Computed values

crystal; space group; case; functional; remark; result; experiment
In₄N₃P; No. 9; -; DFT (r2SCAN); -; "density 6.212 g/cm³; mean distance to the nearest neighbour 2.214 Å; lattice constant a 7.355 Å; lattice constant b 12.90 Å; lattice constant c 7.019 Å; β of the conventional cell 121.3 °"; -
YPO₄; No. 180; -; DD-RSH-CAM; -; theoretical smallest direct gap 9.259 eV; YPO4 (I41/amd): optical gap = 8.55 eV (powder, 7 K, exciton peak in VUV luminescence excitation spectrum)
Al₇PSb₆; No. 119; +1.5% strain applied along the [100] axis; DFT-PBEsol; -; volume 28 Å³/atom; -
Zn₁₇Y₂; No. 166; -; BEEF-vdW; -; "reflectance at 589 nm 71.37 %; refractive index at 589 nm 3.612; extinction coefficient at 589 nm 5.403; refractive index at 193 nm 0.325; extinction coefficient at 193 nm 1.997"; -
CuPd₃Fe; No. 63; -; DFT-PBEsol; -; "longitudinal speed of sound in a polycrystal 5.173 km/s; transverse speed of sound in a polycrystal 2.583 km/s; elastic Debye temperature 362.7 K"; -
MoNb₈; No. 139; -; GFN1-xTB (tight binding); without LO-TO splitting; highest zone-center phonon frequency 172 cm-1; -
MoGe₂; No. 180; (0001)-plane biaxial strain: +0.75%; DFT (r2SCAN); -; "lattice constant a 4.842 Å; lattice constant c 6.734 Å; density 8.790 g/cm³; mean distance to the nearest neighbour 2.644 Å; shortest distance from Mo to its first shell of neighbours 2.644 Å; longest distance from Mo to its first shell of neighbours 2.796 Å"; unstrained MoGe2 (β, MoSi2 type, I4/mmm): density = 8.91 g/cm³ (X-ray)
YScIn2N4; R3m; -; DFT (r2SCAN); -; formation energy -1.0 eV/atom; -
Lu3S4; C2/m; -; DFT-PBEsol; -; formation energy -2.1 eV/atom; -
PbCdCs₂O₄; No. 10; -; DFT (r2SCAN); -; volume 18 Å³/atom; -
PbFeSi; No. 46; -; PBEsol+DMFT; not the ground state; "largest lasting moment of a d shell in the paramagnet 1.039 μB; largest instantaneous moment of a d shell 1.951 μB; mass enhancement of the quasiparticles 2.777"; -
orthorhombic Bi₂Se₃; -; (001)-plane biaxial strain: +0.75%; DFT-PBEsol; doubtful; hole mass (harmonic mean over directions) 0.310 m_e; unstrained Bi2Se3 (R-3m): hole mass = 0.12 m_e
WV₂HfO₁₀; No. 75; -; PET-MAD-S 1.6 (machine-learned potential); -; volume 13 Å³/atom; -
LaAg6Si2; P4/mmm; -; WC; -; density of states within about 0.2 eV of the Fermi level 0.413 states/eV per atom; -
Au2CuSb; P4/mmm; on the lattice of Au2CuBi; DFT (r2SCAN); -; mean Fermi velocity 8.451 10⁵ m/s; -
Co2NiAl; Fm-3m; +0.8% uniaxial strain along [111]; SCAN; -; theoretical band gap 0.0 eV; -
MgZrPdHg; F-43m; -; vdW-DF-cx; -; formation energy -0.6 eV/atom; -
NbHfPb₂O₆; No. 123; P4/mmm ordering, 33% unlike pairs; DFT-PBEsol; -; volume 14 Å³/atom; -
CoPt2Pd2; I4/mmm; -; EAM (force field); -; bulk modulus 240 GPa; -
C₅₀H₅₆F₄N₄O₂; No. 2; -; rVV10; without LO-TO splitting; highest zone-center phonon frequency 3152 cm-1; -
Ni₃Pd₃Fe₂; No. 47; -; MACE-MPA-0 (machine-learned potential); -; "shear modulus (Hill average) 82.47 GPa; Young's modulus (Hill average) 214.4 GPa; Poisson's ratio (Hill average) 0.300; longitudinal speed of sound in a polycrystal 5.471 km/s; transverse speed of sound in a polycrystal 2.925 km/s; elastic Debye temperature 412.9 K"; -
GeC; No. 160; -; PET-OMAD-S (machine-learned potential); -; volume 12 Å³/atom; -
NiIrMnCr; No. 47; -; PET-OMat-S (machine-learned potential); "not the ground state; without LO-TO splitting"; highest zone-center phonon frequency 238 cm-1; -
VHfTaS6; R-3; R-3 order with 100% unlike pairs; GAM; doubtful: it includes the strain energy of another functional's geometry; energy relative to the R3 order 0.032 meV/atom; -